## CrZn3Tl2Se4 [P-4m2]
r2SCAN results
remark: doubtful: it includes the strain energy of another functional's geometry
formation energy: -0.41 eV per atom

## In3As2Sb [Cm], Cm order with 50% unlike pairs
PET-OMAD-S (machine-learned potential) results
formation energy: -0.14 eV per atom

## Ti2CSi [Pmc21]
optB88-vdW results
remark: doubtful: it includes the strain energy of another functional's geometry
formation energy: -0.48 eV per atom

## FeGa [Pm-3m]
PBEsol results
remark: doubtful
formation energy: -0.14 eV per atom

## PtAgCu3 [Cm]
PET-OMat-S (machine-learned potential) results
formation energy: -0.02 eV per atom

## Sc2GaN3 [P-3m1]
PBE results
formation energy: -1.26 eV per atom

## rhombohedral Co₃PtSi₄ [R3, No. 146]
PBEsol results
formation energy: -0.60 eV per atom

## rhombohedral Mo₂CSi [R3̄m, No. 166]
r2SCAN results
formation energy: -0.06 eV per atom

## LiSi [Fd-3m]
RPBE results
formation energy: 0.08 eV per atom
measured: LiSi (I41/a): formation enthalpy = -36.61 kJ/mol (powder, 298 K)

## rhombohedral AgCu₄PdSn₂ [R3m, No. 160]
PBE results
remark: doubtful: it includes the strain energy of another functional's geometry
formation energy: -0.01 eV per atom

## hexagonal AgCdC₁₂ [P6/mmm, No. 191]
r2SCAN results
remark: doubtful: it includes the strain energy of another functional's geometry
formation energy: 0.13 eV per atom

## CuCr4FeS8 [F-43m]
MACE-MPA-0 (machine-learned potential) results
formation energy: -0.59 eV per atom

## hexagonal KAs₄O₆Cl [P6/mmm, No. 191]
SevenNet-l3i5 (machine-learned potential) results
formation energy: -1.35 eV per atom

## trigonal Zn₂HgSeTe₂ [P3m1, No. 156]
r2SCAN results
remark: doubtful: it includes the strain energy of another functional's geometry
formation energy: -0.46 eV per atom

## cubic AgCu₂Bi [F4̄3m, No. 216]
RPBE results
remark: doubtful: it includes the strain energy of another functional's geometry
formation energy: 0.33 eV per atom

## cubic ordered Cd₀.₅Zn₀.₅Al₂O₄ [F4̄3m, No. 216]
LDA results
remark: doubtful: it includes the strain energy of another functional's geometry
formation energy: -2.91 eV per atom

## cubic Ba₃CdF₈ [Pm3̄m, No. 221]
PET-MAD-S 1.6 (machine-learned potential) results
formation energy: -3.74 eV per atom

## monoclinic Y₅InN₆ [C2/m, No. 12]
PBE results
remark: doubtful: it includes the strain energy of another functional's geometry
formation energy: -1.37 eV per atom

## NiFe [Pm-3m]
PBE results
formation energy: 0.08 eV per atom

## hexagonal tantalum disilicide [P6/mmm, No. 191]
r2SCAN results
remark: doubtful: it includes the strain energy of another functional's geometry
formation energy: 0.08 eV per atom
measured: TaSi2 (P6222): formation enthalpy = -27.9 kcal/mol (298 K)

## monoclinic ordered Mg₀.₂₅Cd₀.₅Zn₀.₂₅Te [Pm, No. 6]
r2SCAN results
formation energy: -0.67 eV per atom

## monoclinic CoPt₂NiSi₄ [Pm, No. 6]
PET-OMat-S (machine-learned potential) results
formation energy: -0.59 eV per atom

## PdCo7Si4 [Pmm2]
PET-OMat-S (machine-learned potential) results
formation energy: -0.37 eV per atom

## rhombohedral Cr₂CN [R3̄m, No. 166], in the ferromagnetic phase
r2SCAN results
remark: doubtful: it includes the strain energy of another functional's geometry
formation energy: -0.26 eV per atom